First-principles data

chalcopyrite copper aluminum sulfide
functional: r2SCAN meta-GGA
remark: without LO-TO splitting
maximum zone-center phonon frequency (no LO-TO splitting): 442 1/cm
observed: highest zone-centre phonon 446 cm⁻¹ (single crystal, 300 K, Raman scattering)

NaGaAs (C2/m), at 1.5 GPa
functional: HSE12
remark: without LO-TO splitting
maximum zone-center phonon frequency (no LO-TO splitting): 278 1/cm

tetragonal NNi₂Si₂Sr (I4/mmm), uniaxial strain ε = +1% along [100]
functional: HSE06 hybrid DFT
remark: without LO-TO splitting
maximum zone-center phonon frequency (no LO-TO splitting): 949 1/cm

monoclinic CaO₂ (calcium peroxide) (C2/c), uniaxial strain ε = +1% along [010]
functional: DFT (PBEsol)
remark: without LO-TO splitting
maximum zone-center phonon frequency (no LO-TO splitting): 887 1/cm

tetragonal B₂W₃ (P4/mbm)
functional: DFT (PBEsol)
remark: without LO-TO splitting
maximum zone-center phonon frequency (no LO-TO splitting): 591 1/cm

rhombohedral AuCs₃K₂Sb₂ (R-3m), biaxial ε_∥ = +2.4%, (0001) plane
functional: r2SCAN meta-GGA
remark: without LO-TO splitting
maximum zone-center phonon frequency (no LO-TO splitting): 162 1/cm

rhombohedral BiNaTe₂Zr₂ (R-3m)
functional: HSE06 hybrid DFT
remark: without LO-TO splitting
maximum zone-center phonon frequency (no LO-TO splitting): 199 1/cm

CrLi8 (I4/mmm)
functional: MACE-MPA-0 (machine-learned potential)
remark: doubtful: it relaxed to a cell whose proportions differ from the given one's by over 8%; without LO-TO splitting
maximum zone-center phonon frequency (no LO-TO splitting): 303 1/cm